First-principles data

FeO6SbV [P42nm]
functional: r2SCAN, with HSE06's ε∞
static dielectric constant: 48.3

Sr2Nb2O7 (strontium pyroniobate) [P-1]
functional: r2SCAN
static dielectric constant: 14.0
experimental value: Sr2Nb2O7 (Cmc21): static permittivity 42 (at 100 kHz)

CuGeO3 (copper metagermanate) [P21/c]
functional: r2SCAN+U, with HSE06's ε∞
static dielectric constant: 11.1

HgSe3Zn2 [Cc]
functional: r2SCANh
static dielectric constant: 12.3

Co2GaLi3O6 [P-3m1]
functional: r2SCAN+U
static dielectric constant: 13.0

MgMnO3 ilmenite
functional: r2SCAN+U, with HSE06's ε∞
static dielectric constant: 11.9

Mg3TeO6 (magnesium orthotellurate) [R-3]
functional: r2SCANh
static dielectric constant: 8.5

O3SrZn2 [Immm]
functional: PBE0
static dielectric constant: 23.9

MnSnTe4Tl2 [I-42m]
functional: r2SCAN, with PBEsol+U's ε∞
static dielectric constant: 36.8

AsO5P [P212121]
functional: HSE06
static dielectric constant: 7.6

chalcopyrite CuGaS2 [I-42d]
functional: HSEsol
static dielectric constant: 8.7
experimental value: static permittivity 9.53 (average over crystal directions)

MgNa2S4Sn [C2]
functional: r2SCAN+rVV10
static dielectric constant: 9.0

ordered MgGeAs1.5P0.5 [C2]
functional: r2SCAN
static dielectric constant: 11.7

Gd2O5Zr [P21/c]
functional: r2SCAN, with HSE06's ε∞
static dielectric constant: 26.8

AlGeTe3 [R-3]
functional: r2SCAN+D4
static dielectric constant: 14.1

FeTiO3 (ferrous titanate) [Cc]
functional: r2SCAN+U, with HSE06's ε∞
static dielectric constant: 25.1

As2CdHg4I4 [P21]
functional: r2SCAN+rVV10
static dielectric constant: 14.4

ordered Mg0.5Cd0.5S [I-42d]
functional: HSEsol
static dielectric constant: 7.3

BaSr4O5 [C2/m]
functional: PBE0
static dielectric constant: 21.8

calcium magnesium disilicate diopside
functional: r2SCAN
static dielectric constant: 8.1
experimental value: static permittivity 8.6 (diopside, at 1 MHz)

AsBePSn [Cc]
functional: r2SCANh
static dielectric constant: 11.8

Ba4Nb2O9 [P-3c1]
functional: r2SCAN
static dielectric constant: 22.1

ordered CdTe0.25S0.75 [Pmn21]
functional: HSEsol
static dielectric constant: 9.0

Al2Co3O12Si3 [Ia-3d]
functional: r2SCAN+U, with HSE06's ε∞
static dielectric constant: 17.3